2H-molybdenum(IV) selenide; r2SCAN+D4; volume per atom: 21.1 A^3/atom
ordered TlI0.5Cl0.5 (P4/mmm); r2SCAN+rVV10; volume per atom: 31.8 A^3/atom
CaI2Li2Te (I4/mmm); r2SCAN+rVV10; volume per atom: 29.1 A^3/atom
As12P2Sr3 (P21/c); r2SCAN+rVV10; volume per atom: 25.7 A^3/atom
GaLiMg2 (I4/mmm); r²SCAN; volume per atom: 18.5 A^3/atom [lab value: GaLiMg2 (Fm-3m): volume = 17.72 Å³/atom (diffraction)]
SeTeTh (Pnma); r2SCAN+rVV10; volume per atom: 28.0 A^3/atom
InSeTi6 (Pm-3); r²SCAN; volume per atom: 17.1 A^3/atom
F6Ge2OTi (C2); rev-vdW-DF2; volume per atom: 16.0 A^3/atom
CdO (P42/mnm); HSE; volume per atom: 17.1 A^3/atom [lab value: CdO (Fm-3m): volume = 12.94 Å³/atom (diffraction)]
CsSb2SnZn4 (P4/mmm); r²SCAN; volume per atom: 27.2 A^3/atom
BaKP (P63/mmc); r2SCAN+rVV10; volume per atom: 30.8 A^3/atom
As2CaCu2Li (P-3m1); r²SCAN; volume per atom: 16.8 A^3/atom
B2NTi2 (P-6m2); r²SCAN; volume per atom: 8.9 A^3/atom
CsKSn2F6 (R3); r2SCAN+rVV10; volume per atom: 20.8 A^3/atom
Sb3SnZr2 (Pmc21); r2SCAN+rVV10; volume per atom: 23.8 A^3/atom
INaO6Pb2 (P21/c); r2SCAN+rVV10; volume per atom: 13.8 A^3/atom
GaPS3Se (P21/c); r2SCAN+rVV10; volume per atom: 24.2 A^3/atom
BIn3O3 (P63/m); r²SCAN; volume per atom: 16.0 A^3/atom
YPtSi3 (I4mm); GGA-PBEsol; volume per atom: 17.0 A^3/atom
AuRbSe (Cmcm); r2SCAN+rVV10; volume per atom: 31.3 A^3/atom [lab value: volume = 31.76 Å³/atom (diffraction)]
K4MgMoN4 (Pban); GGA-PBEsol; volume per atom: 18.3 A^3/atom
Ga2MoO6 (P321); r2SCAN+U; volume per atom: 10.2 A^3/atom
Nb3Os2Re (P-3m1); r²SCAN; volume per atom: 16.1 A^3/atom
GePdSe (P213); r²SCAN; volume per atom: 18.7 A^3/atom